Computed values

BeCl2 (P-3m1), sheet, 1 layer by DFT (LDA) => ionization energy 7.8 eV
titanium orthosilicate(100) (Cmmm, #65), 12.6 Å thick by DFT (PBEsol) => ionization energy 7.6 eV
Cd4SSe3(010) (Cm, #8), 8.5 Å thick by DFT (PBEsol) => ionization energy 5.9 eV
In3Ga2As5 (Imm2), (100) surface, 4.2 Å film by DFT (PBEsol) => ionization energy 5.2 eV
orthorhombic germanium selenide, two-dimensional (2D) nanosheet, 1L by DFT (r2SCAN) => ionization energy 4.6 eV [measured: GeSe (orthorhombic layered, Pnma): ionisation energy = 5.48 eV (XPS)]
gallium(II) sulfide, Pb replacing Ga (PbGa) in a sheet, on 1 of 18 sublattice sites by DFT (r2SCAN) (remark: doubtful) => ionization energy 4.8 eV
Mo2S3Se (P2_1/m, #11), two-dimensional (2D) nanosheet, layer count 3 by hybrid DFT (HSE06) (remark: doubtful) => ionization energy 5.4 eV
wurtzite ZnO (P63mc), (10-10) surface, 11.2 Å film by HSE06@PBE => ionization energy 7.3 eV [measured: ionisation energy = 7.82 eV ((10-10) face)]
Nb4SiTe4 (Pbam, #55), two-dimensional (2D) nanosheet, 1L by PBE+D3(BJ) => ionization energy 4.8 eV
α-MgCl2 (R-3m), sheet, 1 layer by PBE+D3 => ionization energy 8.3 eV
BaAl2Te4(100) (I422, #97), 4.2 Å thick by hybrid DFT (HSE06) => ionization energy 5.8 eV
GaAl2P3(100) (I-4m2, #119), 5.8 Å thick by HSE06@PBE => ionization energy 6.0 eV